{"formula": "monoclinic Ag4Cr5V3Se16", "sg": "#10", "xc": "r2SCAN+rVV10", "formation energy per atom [eV/atom]": -0.67}
{"formula": "rhombohedral sodium cuprate(III)", "sg": "#166", "xc": "r2SCAN+U", "volume per atom [Å^3/atom]": 10.0, "measured": "NaCuO2 (C2/m): volume 11.45 Å³/atom (diffraction)"}
{"formula": "tetragonal Sc2ReOs4IrB2", "sg": "#127", "xc": "r²SCAN", "ρ_calc [g/cc]": 15.39, "E_coh [eV/atom]": 7.27, "density of states at the Fermi energy [per eV per atom]": 0.35}
{"formula": "monoclinic Cu2Mg2O3", "sg": "#3", "xc": "r²SCAN", "magnetic moment per atom [μ_B/atom]": 0.00}
{"formula": "monoclinic Li5Fe3O8", "sg": "#5", "case": "double counting: following, bands: pbesol, kelvin: 600", "xc": "PBEsol+DMFT at 600 K", "magnetic-ion character at the poorer band edge in DMFT, set to 0 if gapless or if a wide band determines the gap [%]": 13}
{"formula": "tetragonal V3Mn2C2", "sg": "#139", "xc": "r²SCAN", "incompressibility [GPa]": 172}
{"formula": "Nb4BN2", "sg": "Cmcm", "case": "(012) surface", "xc": "r²SCAN", "surface energy per unit area [J/m²]": 2.14}
{"formula": "Zr3N", "sg": "P-31m", "case": "(10-10) surface", "xc": "r²SCAN", "surface energy per unit area [J/m²]": 1.88}